Q: What does PBEsol give for CdZnS2 [P-4m2]?
A: The elastic Debye temperature is 273.8 K.

Q: What does optB88-vdW give for titanium mononitride?
A: The volume is 10 Å³/atom.
Measurements on TiN (Fm-3m) find a volume of 9.49 Å³/atom (diffraction).

Task: estimate the GFN1-xTB (tight binding) result for copper (+2% uniaxial strain along [111]).
Answer: volume 14 Å³/atom
As measured, unstrained Cu (Fm-3m) has a volume of 11.81 Å³/atom (diffraction).

Q: What does r2SCAN give for ScAlN2 [P3m1] (+2.4% biaxial strain in the (0001) plane, other dimensions held)?
A: The calculated band gap is 3.5 eV.

Q: What does PBEsol give for T2-MgAl2C2 [P-3m1] (-2% uniaxial strain along [11-20])?
A: The volume is 11 Å³/atom.
Measurements on unstrained MgAl2C2 (P-3m1) find a volume of 11.49 Å³/atom (298 K, diffraction).

Q: What does PBE give for CaPbTe2 [P4/mmm]?
A: The volume is 34 Å³/atom.

Q: What does PBEsol give for W5Mo3 [R32] (remark: without LO-TO splitting)?
A: The highest zone-center phonon is 278 cm-1.

Q: What does PBEsol give for hexagonal tungsten carbide [P-6m2] (at 5 GPa)?
A: The calculated band gap is 0.0 eV.
When WC (P-6m2) at ambient pressure is measured, the band gap is 0 eV (a metal, no gap).

Task: estimate the PBEsol result for tetragonal BaNi2As2 [I4/mmm].
Answer: volume 19 Å³/atom

Q: What does PBEsol give for BeZnSe2 [R3m] (+1.5% biaxial strain in the (0001) plane)?
A: The electron effective mass is 0.15 m_e.

Q: What does r2SCAN give for bct tin [I4/mmm]?
A: The volume is 27 Å³/atom.
As measured, Sn (I4/mmm) has a volume of 29.51 Å³/atom (diffraction).

Q: What does LDA give for gallium(III) arsenide (at 2 GPa)?
A: The volume is 22 Å³/atom.
Measurements on GaAs (F-43m) at ambient pressure find a volume of 22.59 Å³/atom (diffraction).